Formula	Symmetry	System	measured	Functional	Enthalpy of formation [eV/atom]
hexagonal ytterbium oxide	-	-	Yb2O3 (Ia-3): formation enthalpy = -1814 kJ/mol (powder, 298 K, combustion calorimetry)	DFT-r2SCAN	-3.40
vanadium(III) chloride (VCl3)	Fddd	-	VCl3 (R-3): formation enthalpy = -580.7 kJ/mol (298 K)	DFT-PBE	-1.29
Re4Cu3C	P-6m2	-	-	DFT-r2SCAN	0.13
Lu3O4Cl	R-3m	-	-	DFT-r2SCAN	-3.60
Na2LaIO6	P21	-	-	DFT-PBE	-1.65
MgInBr3	Pnma	-	-	r2SCAN+rVV10	-1.32
β-SnF2	P212121	-	SnF2 (C2/c): formation enthalpy = -672.1 kJ/mol (at 298 K, by solution calorimetry)	vdW-DF-cx	-2.28
Li8Sr	Fm-3m	-	-	DFT-r2SCAN	0.06
Tl2SnAs2O6	P-3m1	-	-	r2SCAN+rVV10	-1.37
CaGaSn	P63/mmc	-	-	r2SCAN+rVV10	-0.61
LiFeF4	Pnc2	-	-	DFT-r2SCAN	-2.80
Sr4Ca5Al8	P-6m2	-	-	DFT-r2SCAN	-0.23
LaB3O6	Cccm	-	-	DFT-PBE	-2.69
HZO (HfZrO4)	P21	-	-	DFT-r2SCAN	-3.75
lanthanum sulfide chloride (LaSCl)	Pnma	-	-	DFT-PBE	-2.27
potassium peroxide (K2O2)	Immm	-	K2O2 (Cmce): formation enthalpy = -494.1 kJ/mol (298.15 K)	r2SCAN+rVV10	-1.23
Li3YScSi3	P4/nmm	-	-	DFT-PBE	-0.50
Ca4ZnN6	I4/mmm	NSP calculation	-	DFT-r2SCAN	-0.67
spinel Co2FeS4	-	NSP calculation	-	DFT-PBE	-0.42
NaAg3F4	Pm-3m	-	-	DFT-r2SCAN	-1.57
CsAg2TaS4	I-42m	-	-	r2SCAN+rVV10	-0.84
CaRu2GeSi	P4/nmm	-	-	DFT-r2SCAN	-0.67
Cs2Ag2La2BrCl9	C2	-	-	DFT-r2SCAN	-2.08
NaGd2F7	C2	-	-	DFT-PBE	-3.76
KMoO2(AsO4)	P-1	-	-	r2SCAN+rVV10	-1.92
Cs2TlCuF6	Cmmm	-	-	DFT-r2SCAN	-2.40
RbTlBi2O4	P1	-	-	DFT-r2SCAN	-1.24
Y(OH)3	P63/m	-	formation enthalpy = -1435 kJ/mol (298 K)	DFT-PBE	-1.94
K3Nb3V2O14	P-3m1	-	-	DFT-r2SCAN	-2.65
diiodine hexaoxide (IO3)	R-3	-	-	r2SCAN+rVV10	-0.07
TmBiO3	R3c	-	-	DFT-r2SCAN	-2.60
HfNi3Al2	P63/mmc	-	-	DFT-r2SCAN	-0.65